Simulation summary

## P2O5 (phosphorus pentoxide) in Fdd2
GGA-PBEsol results
cell volume per atom: 13.0 Å3/atom
lab value: volume = 12.45 Å³/atom (diffraction)

## TaMnRuAl in F-43m, -0.5% biaxial strain in the (001) plane
PET-OMat-S (machine-learned potential) results
cell volume per atom: 14.1 Å3/atom

## TiTaNbC3 in P-3m1, at 4 GPa
GGA-PBEsol results
cell volume per atom: 10.5 Å3/atom

## GeF2 (germanium difluoride) in Pnma
rev-vdW-DF2 results
cell volume per atom: 16.0 Å3/atom
lab value: GeF2 (P212121): volume = 16.73 Å³/atom (diffraction)

## Ta3VO10 in Pm
PET-MAD-S 1.6 (machine-learned potential) results
cell volume per atom: 13.4 Å3/atom

## cubic perovskite CsHgF3 in Pm-3m
GGA-PBE results
cell volume per atom: 20.4 Å3/atom
lab value: volume = 19.09 Å³/atom (diffraction)

## FePd2Pt in Fmmm, spins alternating (100) planes
GGA-PBE results
cell volume per atom: 14.7 Å3/atom

## Ag4AsF in R-3m, at 10 GPa
PBE+D3(BJ) results
cell volume per atom: 15.7 Å3/atom